Computed values

MoN in P6$_{3}$/mmc, no. 194; r2SCAN; shear modulus: 227 GPa; Young's modulus: 567 GPa; vs expt.: MoN (P63mc): shear modulus 190 GPa (ultrasonic sound velocities)
(11$\bar{2}$1) Mg$_{2}$Ni$_{3}$Zn surface in P6$_{3}$/mmc, no. 194, no spin; r2SCAN; surface energy: 1.68 J/m2
La$_{5}$SiTe$_{4}$ in I4/m, no. 87; r²SCAN+rVV10; density: 6.17 g/cm³; energy above competing phases: 9 meV/atom; cohesive energy: 5.29 eV/atom; states at Fermi level: 0.54 per eV per atom
Ca2CuBe2P3 in P63/mmc; r²SCAN+rVV10; net moment: 0.00 μB/atom
K₂Cu₃US₅ in Cmcm; r²SCAN+rVV10; volume: 21.4 Å³/atom; vs expt.: volume 21.63 Å³/atom (153 K, diffraction)
α-As$_{2}$Se$_{3}$; r²SCAN+rVV10; density: 4.91 g/cm³; energy above competing phases: -34 meV/atom; cohesive energy: 2.98 eV/atom; vs expt.: density 4.85 g/cm³ (monoclinic, single crystal, 293 K); As2Se3 (phase not stated): cohesive energy 2.93 eV per atom (heats of formation)
elpasolite Cs2KInF6 in Fm-3m; r2SCAN; volume: 19.8 Å³/atom
Na$_{3}$Zn$_{2}$SbO$_{6}$ in C2/m, no. 12; AMSET (on r²SCAN's bands); mobility of electrons in the photodiode: 101.6 cm²/(V s); mobility of holes in the photodiode: 3.6 cm²/(V s)
Sc$_{2}$TeSe$_{2}$ in Fddd, no. 70; r²SCAN+rVV10; bulk modulus: 51 GPa
TaBe3 in R-3m; r2SCAN; net moment: 0.00 μB/atom
La3B2N4 in Immm; r²SCAN+rVV10; shear modulus: 81 GPa; Young's modulus: 206 GPa
(221) Cu3Au-type PaIr$_{3}$ surface; r2SCAN; work function: 4.00 eV